Computed values

According to HSE06@PBE, anatase-type ZrO2 [I41/amd] (-1.5% biaxial strain in the (001) plane) has a calculated energy band gap of 6.1 eV. When unstrained ZrO2 (monoclinic, P21/c) is measured, the band gap is 5.83 eV (direct).
At the PBE+U level, Nb6VTi2O21 [Cm] shows a volume of 14 Å³/atom.
According to DFT (PBEsol), Ni2Fe [Fd-3m] has a magnetic moment per atom of 1.4 μB per atom. In the lab, Ni2Fe (alloy, Fm-3m) shows a saturation moment per atom of 1.444 μB (2 K, SQUID).
At the PET-OMat-S (machine-learned potential) level, Ti2TaHfSi4 [Pmmm] shows a formation energy from the elements of -0.4 eV per atom.